Computed values

EuCuGa₃ in I4mm, (1 0 0) facet, 6.3 Å film | PBEsol (remark: not the ground state) | net magnetic moment μ 1.37 μB/atom
BaTeO4 in P21/c | HSE06 | cell parameter a 5.968 angstrom | unit-cell edge length b 5.062 angstrom | cell parameter along the c axis 14.81 angstrom | ρ 5.309 g cm⁻³ | mean nearest-neighbour (NN) spacing 2.017 angstrom | lattice parameter β (conventional cell) 113.2 °; vs experiment: a = 5.908, b = 5.019 Å (single crystal, 295 K, single-crystal X-ray diffraction, on the paper's own axes)
GdRhSi in Pnma, (110) surface, 7.3 Å film | r2SCAN (remark: doubtful: it includes the strain energy of another functional's geometry) | surface energy σ 1.76 J/m2
Ir6CoGa5 in Immm, neutral Ga vacancy (site 2 of 3), 24-atom cell | OFR2 | density of states within about 0.4 eV of the Fermi energy 0.483 states/eV per atom | spin polarization near the Fermi level -8.99 % | total spin moment per cell 3.985 μ_B | highest spin moment of any atom 1.672 μ_B
RhPd3 in Pm-3m, neutral Rh-on-Pd antisite, 32-atom cell, Rh-rich | PBEsol | energy of formation 0.17 eV
ordered YTe₀.₅S₀.₅ in R3m, substitutional Se on the Te site (Se_Te), 1 in 13 | r²SCAN+SOC (remark: doubtful: it includes the strain energy of another functional's geometry) | substitution energy -0.73 eV
Ru₇Ni₃ in P6̄m2 | PBEsol+DMFT | max. long-lived d moment (PM state) 0.382 μ_B | largest instantaneous d-shell moment m_inst 1.577 μ_B
MnP-type PdGe in Pnma | r²SCAN+rVV10 | density of states within about 0.4 eV of the Fermi energy 0.270 states/eV per atom
VNi₃, (101̄0)-oriented slab, about 8 Å thick, with Cu for the outermost Ni | HSEsol | density of states within about 0.2 eV of the Fermi energy 0.433 states/eV per atom
CdZn₂Se₃ in Cc, (0 1 0) facet, 6.1 Å film | HSE06 | conduction band minimum below the vacuum level 3.52 eV
SnSTe in R3m, neutral S vacancy (site 1 of 2), 24-atom cell, from the pure elements | HSE06 (remark: doubtful: it includes the strain energy of another functional's geometry) | energy of formation 1.12 eV
L12 Ni₃Sn, substitutional Rh on the Sn site (Rh_Sn), 1 in 8 | LDA | density of states within about 0.4 eV of the Fermi energy 1.058 states/eV per atom
Sr₂AlO₄ in I4/mmm, (1 0 0) facet, 9.4 Å film | r2SCAN | density of states within about 0.2 eV of the Fermi energy 0.909 states/eV per atom
Zr₂Ni₄ZnAl in P3̄m1, (101̄0) facet, 3.5 Å film | PBEsol | electron work function 3.73 eV
Hf₁₃Re₂Te₁₀ in C2/m, middle pair | HSE06 (remark: doubtful: it includes the strain energy of another functional's geometry) | E(pair) − E(isolated defects) 0.406 eV
ordered Cu₂HfSe₂.₅S₀.₅ in Pm | B1WC | median optical transition energy E_med 4.661 eV
1T-TaS2 in P-3m1 | HSE06+D3(BJ) | density of states within about 0.4 eV of the Fermi energy 0.359 states/eV per atom
In2GaAlP4 in Pc, neutral In-on-P antisite (next to 1 Al, 2 Ga and 1 In), 32-atom cell, from the pure elements | MACE-MPA-0 (machine-learned potential) | energy of formation 1.73 eV
BiTaO₄ in Pnc2, substitutional Sn on the Bi site (Sn_Bi), 1 in 4 | WC | total spin moment per cell 0.999 μ_B | highest spin moment of any atom 0.268 μ_B
NiB in Cmcm, neutral B vacancy, 24-atom cell | r2SCAN | largest displacement magnitude among host-lattice atoms 0.099 angstrom
Ag₂Cu₂In in R3̄m, (101̄1) facet, 10.0 Å film | HSE06 | electron work function 3.97 eV
Sc6ZrS8 in Fm-3m, Cl substituting for S (6-fold site), 1 in 32 | r2SCAN | cell parameter a 10.39 angstrom | average nearest-neighbor distance at the 6-coordinate dopant site 2.761 angstrom | relative change in mean atomic volume 0.416 %
Pd₂AuZn in Fm3̄m | HSE03 | calculated bandgap energy 0.00 eV
Ir5Pt in Cmmm, (100) surface, 5.8 Å film | r2SCAN | surface energy σ 2.93 J/m2
A15 V3Sb in Pm-3n, Ga substituting for Sb, 1 in 8 | r²SCAN+SOC | substitution energy 0.28 eV
ScNi2Al2 in P4/nmm | HSE06 | calculated bandgap energy 0.00 eV
LiCd₂GaS₄ in I4̄2m, neutral vacant Ga site (Va_Ga), 32-atom cell, from the pure elements | LDA (remark: doubtful: it includes the strain energy of another functional's geometry) | energy of formation 6.51 eV
Co2FeAl in Fm-3m | LDA | density of states within about 0.4 eV of the Fermi energy 0.617 states/eV per atom | spin polarization near the Fermi level -28.32 % | highest spin moment of any atom 2.593 μ_B; vs experiment: CoFe0.5Al0.5 (Pm-3m): ordered moment = 2.68 μB (film, 10 nm, for Fe, 300 K, XMCD sum rules)
Ti2Au2C in R-3m | PBEsol (remark: without LO-TO splitting) | highest Γ-point phonon frequency 677 cm⁻¹
In4Ga2P3Sb3 in C2, neutral Ga-on-P antisite (next to 1 Ga and 3 In), 24-atom cell, from the pure elements | r2SCAN (remark: doubtful) | energy of formation 1.56 eV
IrF₄ in Fdd2 | PBEsol | cell parameter a 9.346 angstrom | unit-cell edge length b 9.548 angstrom | cell parameter along the c axis 5.860 angstrom | ρ 6.813 g cm⁻³ | mean nearest-neighbour (NN) spacing 1.908 angstrom | shortest interatomic contact 1.864 angstrom; vs experiment: a = 9.64 Å (296 K, X-ray powder diffraction, on the paper's own axes)
ZnPbF₆ in R3̄ | LDA (remark: doubtful: it includes the strain energy of another functional's geometry) | heat of formation -2.20 eV per atom